Computed values

| crystal | space group | case | functional | remark | result | experimental value |
|---|---|---|---|---|---|---|
| orthorhombic ordered ZnS0.625Se0.375 | Pmm2 | neutral Se-site vacancy (site 2 of 2), 32-atom simulation cell | HSE06 | - | calculated widest DOS gap near the Fermi level EF 2.225 eV; calculated ε(lowest unoccupied) − ε(highest occupied) 2.225 eV | - |
| Cu2ZnSnSe4 | I-42m | - | vdW-DF3-opt1 | - | calculated widest DOS gap near the Fermi level EF 0.277 eV; calculated ε(lowest unoccupied) − ε(highest occupied) 0.000 eV | Cu2ZnSnSe4 (kesterite, I-4): band gap 1.05 eV (300 K, direct) |
| rhombohedral PbBi2CdO6 | R3 | N atom occupying an O lattice site (site 1 of 2), substituted fraction x = 1/24 | r2SCAN | - | calculated widest DOS gap near the Fermi level EF 0.957 eV; calculated ε(lowest unoccupied) − ε(highest occupied) 0.957 eV | - |
| CsCrVCl6 | P312 | neutral Li interstitial, 27-atom cell | WC | - | calculated widest DOS gap near the Fermi level EF 1.005 eV; calculated ε(lowest unoccupied) − ε(highest occupied) 0.000 eV | - |
| monoclinic BiLaO3 | P21/c | neutral La-site vacancy, 40-atom simulation cell | LDA | - | calculated widest DOS gap near the Fermi level EF 0.889 eV; calculated ε(lowest unoccupied) − ε(highest occupied) 0.134 eV | - |
| BaMgO2 | P4/nmm | H substituting for O (6-fold site), 1 in 16 | vdW-DF2 | - | calculated widest DOS gap near the Fermi level EF 2.731 eV; calculated ε(lowest unoccupied) − ε(highest occupied) 0.000 eV | - |
| RbSO2H | C2/m | - | SCAN0 | - | calculated widest DOS gap near the Fermi level EF 5.811 eV; calculated ε(lowest unoccupied) − ε(highest occupied) 5.811 eV | - |
| palmierite-type barium orthovanadate | - | Te atom occupying a vanadium lattice site, Te doping level: 25% | HSE06 | doubtful: a missing or small moment may come from starting with too little spin, or none | calculated widest DOS gap near the Fermi level EF 2.367 eV; calculated ε(lowest unoccupied) − ε(highest occupied) 0.000 eV; net spin magnetisation per cell 0.000 μ_B; maximum site-projected spin moment 0.000 μ_B | undoped Ba3V2O8 (R-3m): optical gap 3.57 eV (powder, diffuse reflectance edge) |
| rhombohedral Sn2NaKCl6 | R3 | neutral Sn-site vacancy (3-fold site), 30-atom simulation cell | HSE06 | - | calculated widest DOS gap near the Fermi level EF 2.922 eV; calculated ε(lowest unoccupied) − ε(highest occupied) 2.922 eV | - |
| trigonal Al2ScN3 | P3m1 | neutral Sc-site vacancy (site 2 of 2), 48-atom simulation cell | HSE06+SOC | - | calculated widest DOS gap near the Fermi level EF 1.327 eV; calculated ε(lowest unoccupied) − ε(highest occupied) 0.874 eV; maximum site-projected spin moment 0.534 μ_B; largest single-atom μ_orb (magnitude) 0.000 μ_B | - |
| rhombohedral cadmium selenide (CdSe) | R3m | neutral Se-site vacancy (site 3 of 3), 42-atom simulation cell | HSE06 | - | calculated widest DOS gap near the Fermi level EF 2.136 eV; calculated ε(lowest unoccupied) − ε(highest occupied) 2.136 eV | undoped CdSe (hexagonal): band gap 1.75 eV (A valence band) |
| InGa3Al2P6 | C2 | neutral In-on-Al antisite, 36-atom cell | HSE06 | - | calculated widest DOS gap near the Fermi level EF 2.252 eV; calculated ε(lowest unoccupied) − ε(highest occupied) 2.252 eV | - |